Computed values

With DFT (PBEsol), we obtain for ScHfPtPd (F-43m) a V/N of 18 A^3/atom.

Calculations on CsCu (Pm-3m) with DFT (PBEsol) yield a V/N of 36 A^3/atom.

Calculations on Gd2Cu2GeSn (P-6m2) with SevenNet-l3i5 (machine-learned potential) yield a V/N of 21 A^3/atom.

In experiments on GaS (P63/mmc), the volume is 21.57 Å³/atom (diffraction). Calculations on β-GaS (P63/mmc) (started as P63/mmc) with PBEsol+D3(BJ) yield a V/N of 20 A^3/atom.